Task: estimate the optB86b-vdW result for B2 HfRu.
Answer: net spin moment 0.00 μ_B/atom

Q: What does DFT (PBEsol) give for Pd2TiIn (Fm-3m)?
A: The net spin moment is 0.00 μ_B/atom.

Task: estimate the MS2 result for natalyite (NaVSi2O6).
Answer: net spin moment 0.20 μ_B/atom

Q: What does DFT (LDA) give for B2 ZrIr?
A: The net spin moment is 0.00 μ_B/atom.

Task: estimate the r2SCAN+D4 result for filled skutterudite CeRu4P12 (remark: in its own antiferromagnetic order).
Answer: net spin moment 0.00 μ_B/atom

Q: What does vdW-DF2 give for Mo5Ge3 (P63/mcm)?
A: The net spin moment is 0.00 μ_B/atom.

Q: What does LAK give for siderite (FeCO3) (R-3c) (remark: in its own antiferromagnetic order)?
A: The net spin moment is 0.00 μ_B/atom.

Q: What does DFT (PBE) give for L12 CrPt3?
A: The net spin moment is 0.67 μ_B/atom.
Experimentally, CrPt3 (Pm-3m) has a saturation moment per atom of 0.545 μB (Cu3Au type, 0 K, ordered state).

Q: What does revPBE give for Cu3Au-type HfRh3?
A: The net spin moment is 0.00 μ_B/atom.

Task: estimate the DFT (PBEsol) result for USi3 (Pm-3m).
Answer: net spin moment 0.00 μ_B/atom

Task: estimate the LAK result for MnPS3 (C2/m) (remark: in its own antiferromagnetic order).
Answer: net spin moment 0.00 μ_B/atom

Q: What does r2SCAN0 give for spinel NiCr2O4 (Fd-3m) (remark: in its own antiferromagnetic order)?
A: The net spin moment is 0.00 μ_B/atom.
In the lab, it shows a saturation moment per atom of 0.0471 μB (spinel).

Q: What does PBE+U give for fluorite-type TbO2 (4f states included as valence states) (remark: in its own antiferromagnetic order)?
A: The net spin moment is 0.00 μ_B/atom.

Task: estimate the HSE06+D3 result for Li3NiCoMnO6 (C2) (remark: in its own antiferromagnetic order).
Answer: net spin moment 0.00 μ_B/atom

Q: What does vdW-DF-cx give for HfMo2 (Fd-3m)?
A: The net spin moment is 0.00 μ_B/atom.

Task: estimate the AM05 result for GdSi (Pnma) (remark: in its own antiferromagnetic order).
Answer: net spin moment 0.00 μ_B/atom
Measurements on GdSi (Pnma) find a saturation moment per atom of 3.65 μB (single crystal, in a saturating field, 4.2 K, pulsed-field magnetization up to 40 T).